With r²SCAN, we obtain for the orthorhombic CoRh (010) surface (space group Amm2, orthorhombic) (3.7 Å thick film) (remark: doubtful: it includes the strain energy of another functional's geometry) a γ_surf of 2.25 J/m^2.

Calculations on the O_i⁰ defect in WC-type NbN (36 atoms per supercell) with LAK yield an average DOS within approximately ±0.4 eV of the Fermi level of 0.065 states/eV per atom.

With revPBE+D3(BJ), we obtain for the rhombohedral Al4P2AsSb (11-20) surface (space group R3m, rhombohedral) (4.0 Å thick film) (remark: doubtful: it includes the strain energy of another functional's geometry) a γ_surf of 0.86 J/m^2.

With GGA-PBE, we obtain for monoclinic Zn2Mg3O5 (space group C2/m, monoclinic) a Debye temperature from elastic constants of 667.3 K.

Calculations on In6AsSb5 (space group P3m1) with PBEsol+D3(BJ) yield an E_f of -0.02 eV/atom.

Calculations on the cubic TlAgTiMg (110) surface (space group F-43m, cubic) (4.8 Å thick film) with r²SCAN yield a WF of 3.99 eV.

Calculations on the Pb_Ga defect (6-fold site) in α-Ga4GeO8 (dopant: Pb, 25%) with r²SCAN yield a cell parameter a of 12.80 angstrom, a unit-cell edge length b of 3.082 angstrom, a lattice constant c of 9.661 angstrom, an average distance from the dopant site to its 6 nearest neighbors of 2.306 angstrom and a change in cell volume per atom of 11.76 %.

With PBE0@PBE, we obtain for the tetragonal LaSi2TaO8 (100) surface (space group I-4m2, tetragonal) (6.9 Å thick film) a computed bandgap of 5.84 eV.

With GGA-PBEsol, we obtain for Ge2CSi3N8 (space group Pm) an average electron effective mass of 0.52 m₀.

With GGA-PBE, we obtain for Cl substituting for Se (next to 1 Cd, 1 Mg and 4 Sn) in MgCdSn2Se4 (space group Cmmm) (25% Cl) a cell parameter a of 8.416 angstrom, a unit-cell edge length b of 12.15 angstrom, a lattice constant c of 4.138 angstrom, an average distance from the dopant site to its 6 nearest neighbors of 3.084 angstrom and a change in cell volume per atom of 5.079 %.

With AM05, we obtain for orthorhombic HfZrGeSiO8 (space group Pmmm, orthorhombic) a computed bandgap of 1.29 eV.

Calculations on a sheet of rhombohedral BiSbTe3 (space group R3m, rhombohedral) (1 ML) with r²SCAN+rVV10 (remark: doubtful: it includes the strain energy of another functional's geometry) yield an E_f of -0.14 eV/atom.

Calculations on a neutral Mo vacancy (site 2 of 2) in MgP2Mo2O10 (space group P1) (30-atom cell) with GGA-PBE yield a mean outward NN displacement Δr around the defect of 0.162 angstrom and a maximum host-atom displacement of 1.937 angstrom.

Calculations on a sheet of brucite MgH2O2 (space group P-3m1) (5 layers) with HSE06@PBE yield a computed bandgap of 5.05 eV.

Calculations on the (100) surface of Ni4As3Bi (space group Imm2) (9.2 Å film) with r²SCAN yield a WF of 4.75 eV.

Calculations on the hexagonal SnNaP (11-20) surface (space group P63mc, hexagonal) (3.9 Å thick film) with PET-OMat-S (machine-learned potential) yield a γ_surf of 0.43 J/m^2.

With LDA, we obtain for monoclinic Ga3In3As5Sb (space group Pm, monoclinic) a computed bandgap of 0.00 eV.

In the lab, NbNaO3 (R-3) shows a volume of 12.83 Å³/atom (diffraction). With GGA-PBE, we obtain for ilmenite-type NbNaO3 a volume per atom of 13.3 A^3/atom.

With rev-vdW-DF2, we obtain for the Sn_Sc defect in trigonal Sc2Ge2Te5 (space group P-3m1, trigonal) (sublattice concentration 1/8) a cell parameter a of 4.180 angstrom, a lattice constant c of 17.08 angstrom, an average distance from the dopant site to its 6 nearest neighbors of 3.107 angstrom and a change in cell volume per atom of 0.570 %.

Calculations on Ga2AlNAs2 (space group Imm2) with r²SCAN+D3(BJ) yield a computed bandgap of 0.00 eV.

In experiments on BaS3 (P-421m), the band gap is 2.51 eV (nanostructure, diffuse reflectance). With GGA-PBEsol, we obtain for a neutral Ba vacancy in BaS3 (space group P-421m) (32-atom cell) a computed width of the largest electronic gap close to EF of 1.450 eV and a computed energy gap between occupied and unoccupied states of 0.000 eV.

With HSE, we obtain for a sheet of rhombohedral Sb2Te3 (space group R-3m, rhombohedral) (2 layers thick) a computed Eg^dir of 0.724 eV.

With r²SCAN+rVV10, we obtain for the (110) surface of Fe4Ni (space group I4/m) (13.5 Å film) a computed bandgap of 0.00 eV.

With LDA, we obtain for the (11-20) surface of Ga3P2As (space group P3m1) (3.9 Å film) an avg. NN distance rNN of 2.287 angstrom, a separation of the film's two opposite outermost atomic planes of 2.578 angstrom and a shortest interatomic distance d_min of 2.263 angstrom.